DD-PBE0+SOC predicts that Cd₂Zn₃Se₃Te₂ (space group #160) has a calculated min. direct gap of 0.556 eV.

r²SCAN+rVV10 gives ZrAlC₂ (zirconium aluminum carbide) (space group #123) a cell volume per atom of 11.7 Å³/atom.

DFT-HSE06 gives CoNiB₂ (cobalt nickel boride) (space group #38) (under an applied pressure of 12 GPa) a cell volume per atom of 7.4 Å³/atom.

DFT-PBEsol gives NaTaF₆ (sodium tantalum fluoride) (space group #225) a cell volume per atom of 18.5 Å³/atom.

DFT-PBEsol predicts that Pd2In3 (space group P-3m1) (-0.8% biaxial strain in the (0001) plane) (remark: doubtful: the k-mesh, or the interpolation on it, may be too coarse) has an energy relative to the unstrained structure of 1.209 meV/atom and a half-trace of the in-plane stress tensor (compression negative) of -1.411 GPa.

DFT-PBEsol gives BeCd2Zn2Te5 (space group Imm2) (remark: doubtful) a one-third of the trace of the high-frequency dielectric tensor of 8.740 and a polarization-averaged long-wavelength refractive index of 2.956.

DFT-r2SCAN predicts that L11 PtCu has a bulk resistivity at room temperature of 3.3 μΩ cm.

LDA+U gives InMnVH₆ (indium manganese vanadium hydride) (space group #149) a total magnetic moment per atom of 0.11 μB/atom.

DFT-r2SCAN predicts that KGaS₂ (potassium gallium sulfide) (space group #15) has an εs of 7.3.

rMS-RPBEl gives Sn₂Cd₃STe₄ (space group #160) (remark: doubtful: the gap is so narrow that the bands may be inverted) an electron band mass of 0.20 m0.

DFT-HSE06 predicts that the Sc-Rh-Ni compound ScRh₂Ni (space group #123) has a cell volume per atom of 13.9 Å³/atom.

DFT-PBEsol gives orthorhombic NiGe ((010) in-plane biaxial strain of +0.8%) an average DOS within approximately ±0.2 eV of the Fermi level of 0.311 states/eV per atom, an energy relative to the unstrained structure of 0.556 meV/atom and a half-trace of the in-plane stress tensor (compression negative) of 0.804 GPa.

HSE06+D3(BJ) gives SnSSe (space group #164) a cell volume per atom of 23.2 Å³/atom.

DFT-r2SCAN gives BeMg₃Te₄ (beryllium magnesium telluride) (space group #8) ([010] axis strained uniaxially by -1%) an energy relative to the unstrained structure of 0.459 meV/atom and a uniaxial stress (tension positive) of -0.484 GPa.

DFT-PBEsol predicts that wurtzite BeSe (+1.5% [11̄00]/[112̄0] shear strain) (remark: without LO-TO splitting) has a top zone-centre optical mode of 564 cm^-1. In the lab, BeSe (F-43m) shows a highest zone-centre phonon of 501 cm⁻¹ (film, Raman scattering).

DFT-r2SCAN gives TiNbMo4 (space group F-43m) an average DOS within approximately ±0.2 eV of the Fermi level of 0.680 states/eV per atom.

r²SCAN+SOC gives In2PSb (space group R3m) (at 6 GPa) an average DOS within approximately ±0.2 eV of the Fermi level of 0.016 states/eV per atom.

TASK predicts that SrSb₂Sc₂O₇ (space group #155) has a reciprocal of the direction-averaged inverse hole effective mass of 1.709 m0.

DFT-HSE06 predicts that Cs₂AuGaH₆ (cesium gold gallium hydride) (space group #8) (remark: doubtful: it relaxed to a cell whose proportions differ from the given one's by over 8%) has a heat of formation of -0.23 eV atom⁻¹.

DFT-r2SCAN gives Ag₂ZnSiS₂Se₂ (space group #5) a lowest zone-center optical phonon frequency (negative if imaginary) of 43.50 cm^-1.

DFT-PBEsol predicts that the La-Pt-Zn compound LaPt₂Zn₃ (space group #191) (cell parameters taken from SrPt₂Zn₃) has an average DOS within approximately ±0.2 eV of the Fermi level of 0.487 states/eV per atom, an intraband plasma frequency ωp (isotropic average) of 5.552 eV, a bare in-plane plasma frequency ωp,ab of 3.925 eV, an intraband plasma frequency ωp (E ∥ c) of 7.853 eV, a (ρλ)_avg over directions of 12.45 10⁻¹⁶ Ω m² and a ρ0λ within the basal plane of 21.39 10⁻¹⁶ Ω m².

HSE12+SOC gives YC2 (space group C2/m) a calculated band-gap energy of 0.00 eV. Measurements on YC2 (I4/mmm) find a band gap of 0 eV (a metal, no gap).

BEEF-vdW gives the Ag-Zn-In-Ga compound Ag₄Zn₂InGa (space group #65) a heat of formation of 0.03 eV atom⁻¹.

vdW-DF2 predicts that KTlIn2Cl4 (space group P2/m) has a cell volume per atom of 35.3 Å³/atom.